crystal; symmetry; case; experiment; method; result
LiCu2VS4; P-42m; -; -; hybrid DFT (HSE06); calculated band gap 1.94 eV
Lu3MnPd8Sn4; Pm-3m; -; -; a learned potential, at 300 K with vibrations, on a structure that the potential relaxed and DFT didn't; volume at 300 K with vibrations by a learned potential 17.88 Å³ per atom
Nb2CN; P-6m2; -; -; DFT-PBEsol; "phonon-limited resistivity at 300 K along the best direction 14.60 μΩ cm; ratio of the highest to the lowest resistivity by direction 2.90; phonon-limited resistivity at 77 K by Ziman's formula 1.19 μΩ cm; rise of the phonon-limited resistivity with temperature at 300 K 0.464 % per K; Drude lifetime of the electrons at 300 K 13.0 fs; plasma energy in PBEsol 4.49 eV"
AcBiO2Se; Cm; spin-unpolarized; -; DFT (r2SCAN); formation energy -2.20 eV/atom
Nb2AlC MAX phase; -; -; -; phonons alone in r2SCAN, at 300 K; mean free path of electrons at 300 K in r2SCAN 8.8 nm
Re2BeAl; P4mm; -; -; linear response in PBEsol; electron-phonon coupling λ 0.36
Ba2Ag3Ge5; P-4m2; -; -; PBEsol, at 300 K with vibrations; volume at 300 K with vibrations by PBEsol 22.65 Å³ per atom
cubic NaMgF3; -; -; NaMgF3 (Pnma): volume 11.18 Å³/atom (293 K, diffraction); hybrid DFT (HSE06); volume 11.9 Å³/atom